DFT results

orthorhombic BN (Fmm2), under biaxial strain of +2.4% in the (010) plane, other dimensions fixed | GW (G0W0 from PBE) | computed Eg^dir: 5.966 eV [experiment: BN (hexagonal (h-BN), P63/mmc): smallest direct gap 6.4 eV (film, 300 K, photocurrent spectroscopy)]
orthorhombic Ge5Si (Imm2), under biaxial strain of +1% in the (001) plane | GFN1-xTB (tight binding) | computed Eg^dir: 0.420 eV
PbSi4C5 (I-4) | PBE0@PBE | computed Eg^dir: 3.961 eV
trigonal AlAs3Ga2 (P3m1), under biaxial strain of -1.6% in the (10-10) plane | DFT-PBE | computed Eg^dir: 0.587 eV